First-principles data

| Compound | Space group | System | lab value | Theory | Remark | Result |
|---|---|---|---|---|---|---|
| α-cristobalite SiO2(101) with 4.9 single silanols per nm² | - | etch step (*O)3Sn(OH) + HF(g) + H2O(g) → (*O)3SnF + H2O(g) + H2O(g) (HF replacing OH, with H2O as the proton's relay; Sn in place of the reacting Si atom), 1.63 nm² cell | - | HSE06-D3(BJ)//r2SCAN+rVV10 with a ωB97M-V cluster correction | r2SCAN+rVV10 missed its lab check on barriers; a barrierless path may exist; a higher saddle may lie on the way; the saddle covers only a later part of the step | transition-state energy relative to the separated reactants -1.30 eV |
| coherently strained V on Ni(110) | - | - | - | r2SCAN+rVV10 | this method missed its lab check on wetting | formation energy per atom of monolayer 1 relative to the unstrained bulk metal (negative = wetting) 0.02 eV; formation energy per atom of monolayer 2 relative to the unstrained bulk metal 0.12 eV; formation energy per atom of monolayer 3 relative to the unstrained bulk metal 0.19 eV; change in surface energy on adding the first monolayer, relative to the bulk metal 0.04 J/m2; per-atom atomization energy of the first adsorbed monolayer, to free atoms and the bare substrate 4.89 eV |
| hydroxyl-terminated monoclinic HfO2(-111) with 2.3 terminal and 2.3 bridged OH per nm² | - | band of the Hf-O stretch of OH bonded to Hf (mixed with the torsion of OH bonded to Hf; one mode per cell) at the reacting site after the step (O)2HfCl2* + H2O → (O)2HfCl(OH)* + HCl (earlier: HfCl4 binds at O-H and loses Cl as HCl, then the grafted group loses Cl as HCl to another O-H), supercell cross-section 1.3 nm² | - | rev-vdW-DF2 | the product may have lower forms | average length of the stretching bonds 2.045 Å |
| clean molybdenum (110) surface | - | trimethoxy(propyl)silane adsorbed, simulation cell cross-section 1.12 nm² | - | r2SCAN+rVV10 | the adsorbed molecule has a nearly broken bond | change in surface dipole moment per simulation cell upon adsorption (positive when its positive end faces outward) 0.82 e Å; change in work function upon adsorption -1.35 eV; vibrational zero-point term in the adsorption energy 0.00 eV; molar entropy of adsorption (harmonic) at 250 °C and 1 bar -258 J/(mol K) |
| strontium-doped HfO2 in the polar Pca2_1 phase, Sr on 6.25% of cation sites with compensating V_O on 3.12% of O sites | - | cell relaxed to zero stress, single Hf30Sr2O62 SQS, lowest-energy polarization inversion path found with no imposed uniformity, 32 f.u. | - | r2SCAN+rVV10 | - | volume per cation at the transition state 33.29 Å3; calculated bandgap energy (at the transition state) 4.31 eV |
| hydroxylated MgO(111), with 13.1 bridging OH per nm² | - | band of the O-H stretch of weakly hydrogen-bonded OH bonded to Hf and three Mg (2 modes per cell) at the reacting site after the step O-H* + HfCl4 → O-HfCl3* + HCl, supercell cross-section 0.9 nm² | - | rev-vdW-DF2 | the product may have lower forms | average length of the stretching bonds 0.979 Å |
| La,Gd-codoped polar orthorhombic (Pca2_1) ZrO2 with La on 3.12% and Gd on 3.12% of the cation sites and compensating vacancies on 1.56% of the O sites | - | zero stress, single Zr30LaGdO63 SQS, single domain, axis 1 ∥ long axis, axis 3 ∥ P (fluorite reference) | - | HSE06 | not checked against measurements | elastic tensor component C44 83 GPa; elastic tensor component C55 73 GPa; elastic tensor component C66 107 GPa |
| 3C-carborundum | No. 216 | Ag incorporated on the C sublattice, charge state +3 | - | PBEsol (partly with r2SCAN force constants) + T-matrix | not checked against measurements; the defect's scattering is probably a little low; a weak resonance can come from the cell's size; from a small supercell, whose images affect the defect strongly | ν_res for phonon scattering 2.1 THz |
| gas-phase reaction LaCl2I → LaCl2 + I | - | - | - | a collision-limit estimate on PBE0-D3(BJ) | not checked against measurements | log10 of an upper bound on the high-pressure rate constant in s⁻¹ at 200 °C -25.3; log10 of an upper bound on the high-pressure rate constant in s⁻¹ at 300 °C -18.0; log10 of an upper bound on the high-pressure rate constant in s⁻¹ at 400 °C -13.0 |
| In-site Si near the a-HfO2/a-In2O3 interface | - | 3.1 Å from interface 1 on the amorphous In2O3 side | - | HSE06 | one site in one model; shallow levels aren't counted; includes a wider rearrangement of the stack | equilibrium charge state for EF = E_VBM of a-In2O3 3 e; stable charge q with the Fermi energy at the amorphous In2O3 conduction-band edge 1 e |
| SiCl3N(CH3)2 adsorbed on Co/Si-terminated CoSi2(110) | - | - | - | r2SCAN+rVV10//rev-vdW-DF2 | the same calculation in rev-vdW-DF2 missed its lab check on binding energies | ΔG of adsorption at 200 °C and a pressure of 10 Pa, harmonic adsorbate model 0.54 eV; ΔG of adsorption at 300 °C and a pressure of 10 Pa, harmonic adsorbate model 0.80 eV; ΔG of adsorption at 400 °C and a pressure of 10 Pa, harmonic adsorbate model 1.07 eV |
| cubic zinc monoselenide | No. 216 | Sb on Se's site at the intrinsic stacking fault on (111), charge state -1 | - | PBEsol on r2SCAN geometries | not checked against measurements | dopant segregation energy at the site closest to the fault plane, taken from the side of the polar fault with the lower dopant energy, negative values meaning segregation is favored 0.012 eV; minimum segregation energy over sites near the planar fault, for the side of the polar fault on which the defect has the lower energy, negative if bound to the fault 0.004 eV |
| pristine (0001) facet of α-phase Al2O3 | - | surface Al atom (bonded to 3 O, and to C of the adsorbate; 0.7 Å above the adsorbate-free surface's top heavy atom) beside reacted SiMe3F (split into C2H6FSi (on Al and O) and CH3 (on Al)), surface concentration Γ = 0.73 nm⁻² | - | r2SCAN ΔSCF on r2SCAN+rVV10 geometries | its lab check passed, but had no case like this; its calibration, in a metal, may not carry over; other products may be lower | Al 2p3/2 core-electron binding energy (CEBE) from the adsorbate-free substrate's vacuum level on a scale anchored to one measured line 78.05 eV |
| rhombohedral vanadium trifluoride | No. 167 | - | volume 12.95 Å³/atom (diffraction) | rev-vdW-DF2 | open d shells are described poorly without a U | atomic volume 12.4 Å^3/atom |
| cubic aluminium | No. 225 | free-standing 1.28 nm diameter [110] nanowire, 23 atoms per unit cell | - | r2SCAN | - | mean change in bond length after relaxation, relative to the as-cut structure -0.5 %; maximum internuclear distance across the wire 12.2 Å |
| polar orthorhombic (Pca21) ZrO2 with Sr on 3.12% of the cation sites and compensating vacancies on 1.56% of the O sites | - | (111) film at +2% biaxial strain, one quasi-random Zr31SrO63 cell | - | PBEsol | not checked against measurements | a-axis lattice constant 5.310 Å; b lattice parameter 5.097 Å; c lattice parameter 5.125 Å |